Computed values

r²SCAN run on hexagonal AgTi4SnC2 [P-6m2, hexagonal] finished: density = 6.322 g cm⁻³, mean nearest-neighbour (NN) spacing = 2.328 Å, unit-cell edge length a = 3.105 Å, cell length c = 13.90 Å, avg. NN distance at the Ag site (12 neighbors) = 3.028 Å
rMS-RPBEl run on orthorhombic ScInZr2B4 [Cmmm, orthorhombic] finished: calculated band gap Eg = 0.00 eV
vdW-DF3-opt1 run on tetragonal Hf4MoPd [P4/mmm, tetragonal] (remark: doubtful: it includes the strain energy of another functional's geometry) finished: heat of formation = -0.25 eV per atom
r²SCAN run on IrAlCu6 [P4/mmm] finished: average DOS within approximately ±0.2 eV of the Fermi level = 0.253 states/eV per atom
r2SCAN+D4 run on Ag6AsPS8 [Pm] finished: heat of formation = -0.26 eV per atom
PET-MAD-S 1.6 (machine-learned potential) run on orthorhombic Al3Ni2 [Immm, orthorhombic], +2% biaxial strain in the (100) plane finished: mean atomic volume = 13.3 Å3/atom
HSE06 run on monoclinic SrCaMgSe3 [C2/c, monoclinic] finished: mean atomic volume = 25.9 Å3/atom
HSE06 run on triclinic WMo2 [P-1, triclinic], +3% biaxial strain in the (010) plane (remark: without LO-TO splitting) finished: highest Γ-point phonon frequency = 262 cm⁻¹
HSE12s run on orthorhombic TiCuGaAl [Pmmm, orthorhombic] (remark: without LO-TO splitting) finished: highest Γ-point phonon frequency = 361 cm⁻¹
SCAN+rVV10 run on InTaO4 [Cmmm] finished: mean atomic volume = 12.3 Å3/atom; vs measured: InTaO4 (P2/c): volume 11.98 Å³/atom (diffraction)
GGA-PBEsol run on rhombohedral NaGaSe2 [R-3m, rhombohedral] finished: calculated min. direct gap = 0.867 eV
EAM (force field) run on hexagonal Cu5Ag [P-6m2, hexagonal] finished: lowest optical phonon frequency at Γ (imaginary shown as negative) = 32.87 cm⁻¹
r²SCAN run on tetragonal MnCo2Pd [P4mm, tetragonal], at 9 GPa finished: average DOS within approximately ±0.2 eV of the Fermi level = 0.567 states/eV per atom, mean carrier speed at the Fermi energy = 3.614 10⁵ m/s, electron spin polarization in an energy window around EF = -51.53 %, maximum atom-resolved spin moment = 3.723 Bohr magnetons
GGA-PBEsol run on orthorhombic V2AlZn5 [C222, orthorhombic] finished: average DOS within approximately ±0.4 eV of the Fermi level = 0.737 states/eV per atom, electron spin polarization in an energy window around EF = -5.04 %, Γ-point frequency of the computational cell's topmost phonon branch = 295.4 cm⁻¹, maximum atom-resolved spin moment = 1.793 Bohr magnetons
HSE06 run on monoclinic Mg4ZnCdS6 [C2/m, monoclinic], at 10 GPa finished: calculated band gap Eg = 2.78 eV
GGA-PBEsol run on trigonal TaNbC [P31m, trigonal] finished: elastic stiffness constant C33 = 473.1 GPa, elastic stiffness constant C44 = 145.0 GPa, isotropic Poisson ratio (VRH) = 0.278, polycrystalline longitudinal sound velocity = 6.294 km/s, polycrystalline shear wave velocity = 3.489 km/s, Debye temperature from elastic constants = 483.9 K
r²SCAN run on tetragonal MgYCu2 [P4/mmm, tetragonal], on the lattice of MgScCu2 finished: mean nearest-neighbour (NN) spacing = 2.707 Å, avg. NN distance at the Y site (8 neighbors) = 2.892 Å
HSE06 run on Zr2PdN [R3m] finished: mean atomic volume = 15.5 Å3/atom
GGA-PBEsol run on Zn5S4Se [I-4] finished: direction-averaged n(0) = 2.519
GGA-PBEsol run on orthorhombic ordered ZnSe0.5Te0.5 [Pmn21, orthorhombic] (remark: without LO-TO splitting) finished: highest Γ-point phonon frequency = 216 cm⁻¹
DD-RSH-CAM run on LiO [P42/mnm], +1.6% uniaxial strain along [100], other dimensions held finished: calculated min. direct gap = 9.357 eV; vs measured: unstrained LiO (P63/mmc): optical gap 3.0 eV (powder, 295 K, UV/Vis diffuse reflectance)
PET-OMat-S (machine-learned potential) run on orthorhombic In2Al2N3As [Pmm2, orthorhombic] finished: lowest optical phonon frequency at Γ (imaginary shown as negative) = 72.83 cm⁻¹
r²SCAN run on monoclinic Rb2Cd2SnTe4 [C2/m, monoclinic] finished: density = 5.124 g cm⁻³, mean nearest-neighbour (NN) spacing = 3.067 Å, unit-cell edge length a = 17.25 Å, lattice parameter b = 4.661 Å, cell length c = 8.753 Å, interaxial angle β in the conventional cell = 109.3 deg
r2SCAN+rVV10 run on HgGeS [P3m1] (remark: without LO-TO splitting) finished: highest Γ-point phonon frequency = 378 cm⁻¹